Compound & Method & Mean atomic volume [A^3/atom] & expt. \\
\hline
indium nitride & LDA & 15.1 & volume 15.39 Å³/atom (diffraction) \\